Simulation summary

r²SCAN gives a (111) slab of Ag26LiF27 [Fm-3m, no. 225] an E_surf of 0.5 J/m^2.

HSE06 predicts that Ga2SiS [P-4m2, no. 115] has a calculated energy band gap of 1.0 eV.

r2SCAN+rVV10 gives the neutral Zr vacancy (VZr) in ZrCl4 [Pca21, no. 29] (Zr-rich) a ΔEf of 11.2 eV.

r²SCAN predicts that ordered Zr0.75Ti0.25O2 [P-1, no. 2] has an energy gain upon hole self-trapping of 0.44 eV, a self-trapped hole (STH) level above Ev of 1.47 eV and an O-centered hole polaron level depth of 1.47 eV.

r2SCAN+rVV10 gives the (0001) surface of Ti2V2C3 [R-3m] an E_surf of 2.9 J/m^2.

r2SCAN (on a learned potential's structures, which DFT didn't relax again where its forces were small, with any size correction from that potential's own relaxations) predicts that In2ZnGeN4 [I-42m, no. 121] has an Em (Cu_i, lowest-barrier path) of 1.303 eV.

r²SCAN gives Bi6TeO12 [R-3] a V/N of 16 Å^3/atom.

r2SCAN+rVV10 predicts that a (100) slab of Ga2Cd2Se5 [P21, no. 4] has an E_surf of 0.4 J/m^2.

r2SCAN+rVV10 predicts that Heusler Co2FeGe [Fm-3m] has a total magnetic moment per atom of 1.5 μB per atom. Experiment gives it a saturation moment per atom of 1.385 μB (full-Heusler).

HSEsol predicts that Cs7MnPd4I24 [Cm] has a calculated energy band gap of 0.0 eV.

HSEsol predicts that Zr8Ag32Se31S [Cm, no. 8] has a density ρ of 6.10 g/cm3 and an energy relative to competing phases of 23 meV atom⁻¹.

r2SCAN+rVV10 gives BiSb2Te3 [P-3m1, no. 164] a density ρ of 6.92 g/cm3, an energy relative to competing phases of 7 meV atom⁻¹, a cohesive energy (E_coh) of 2.74 eV per atom and a density of states at the Fermi level of 0.02 per eV per atom.

r2SCAN+rVV10 gives Mo7AuSe16 [P1, no. 1] (remark: the magnetic order is undecided) a maximum local magnetic moment of 0.39 μ_B and a magnetization of 0.02 T.

r²SCAN gives the (20-1) surface of Nb3WMo [C2/m] (remark: on (20−1), next to Mo, Nb and W) a final-state energy for H2 dissociation onto adjacent sites (r2SCAN) of -2.00 eV.

DD-r2SCANH with spin-orbit coupling gives Sr2SnO4 [Cmce] a bandgap difference (lowest direct − fundamental, DD-r2SCANH) of 0.11 eV.

r²SCAN gives ZrGe2O6 [P42/mnm, no. 136] a total magnetic moment per atom of 0.0 μB per atom.